Formula	Space group	Case	experiment	Functional	Computed bandgap energy [eV]
L10 NiFe	-	+1.5% uniaxial strain along [001], other dimensions held	-	LAK	0.00
PbCdS<sub>2</sub> (lead cadmium sulfide)	No. 187	-	-	SCAN	0.00
rhombohedral GaLaO3	R-3c	+1.2% biaxial strain in the (0001) plane	unstrained GaLaO3 (Pnma): band gap = 4.4 eV	HSE06@PBE	4.65
2H-WSe2	P63/mmc	-3.6% uniaxial strain along [0001]	unstrained WSe2 (layer-type, P63/mmc): band gap = 1.2 eV	LDA (VWN)	0.65
Li3Ga	Fm-3m	+1% uniaxial strain along [111]	-	DFT-LDA	0.00
Sb<sub>3</sub>B<sub>5</sub>N<sub>8</sub>	No. 156	-	-	PBE+D3	0.00
ordered GeS<sub>0.5</sub>Se<sub>0.5</sub>	No. 26	-	GeS0.5Se0.5 (alloy, Pnma): band gap = 1.28 eV (optical absorption)	PBE0@PBE	2.06
NbW<sub>3</sub>S<sub>8</sub> (niobium tungsten sulfide)	No. 187	+1% uniaxial strain along [0001]	-	PBE+D3(BJ)	0.00